* F4La2Se2Sr (I4/mmm): OFR2 volume 18.6 Å³/atom
* As2BaMnO2SrZn2 (I4mm), (001)-plane biaxial strain: +1%: PBEsol volume 17.9 Å³/atom
* Cr2Ge2Sc (I4/mmm): PBEsol+U volume 15.7 Å³/atom
* ordered BaLaSb0.75As0.25 (Amm2): r2SCAN volume 37.5 Å³/atom
* ZrTe5 (Cmcm): rev-vdW-DF2 volume 33.5 Å³/atom
* Ba2BiCu2Sb (P-4m2): optB86b-vdW volume 29.6 Å³/atom
* Hf2Nb2WC5 (R-3m): PET-OMAD-S (machine-learned potential) volume 11.3 Å³/atom
* C2InNb4Sn (P-6m2): PET-OMAD-S (machine-learned potential) volume 15.5 Å³/atom
* SnGeSi4N8 (Pm): r2SCAN volume 11.6 Å³/atom
* CaSn2Te3 (P-3m1): BEEF-vdW volume 34.3 Å³/atom
* AlMoO2 (R-3m), at 16 gigapascals: mBEEF volume 10.2 Å³/atom
* MgCu2TiTe4 (Fmm2): PBEsol volume 28.0 Å³/atom
* AuNi2Sn4 (R-3m): PET-OMat-S (machine-learned potential) volume 20.3 Å³/atom
* Cl8Hg2PdTl2 (C2/m): rVV10 volume 26.9 Å³/atom [expt.: volume = 27.05 Å³/atom (diffraction)]
* CuRu3W (Cm): PBEsol volume 13.5 Å³/atom
* cupric chromate (Cmcm), uniaxial strain ε = -0.8% along [100]: PET-OMat-S (machine-learned potential) volume 12.2 Å³/atom
* MnNi2PtW2 (P4mm), (100)-plane biaxial strain: +0.8%: PBEsol volume 13.3 Å³/atom
* ordered Zr0.5Ti0.5Se2 (P2/m), (001)-plane biaxial strain: -1%: r2SCAN+D3(BJ) volume 23.3 Å³/atom [expt.: unstrained Zr0.5Ti0.5Se2 (P2/m): volume = 23.13 Å³/atom (diffraction)]
* Cd5MgS6 (C222): PBEsol volume 24.4 Å³/atom
* LaMnO6Sb (P312), at 6 gigapascals: r2SCAN volume 12.7 Å³/atom
* AgAsSr (P6_3/mmc): PBEsol volume 24.1 Å³/atom [expt.: volume = 24.55 Å³/atom (diffraction)]
* Co2Fe2Mn3 (R3m), (0001)-plane biaxial strain: +1%: SevenNet-0 (machine-learned potential) volume 10.9 Å³/atom
* ReS4Se2W2 (Cm), at 2 gigapascals: vdW-DF2 volume 20.4 Å³/atom
* MnFe3Co2Ni2 (Amm2), at 5 GPa: MACE-MPA-0 (machine-learned potential) volume 11.1 Å³/atom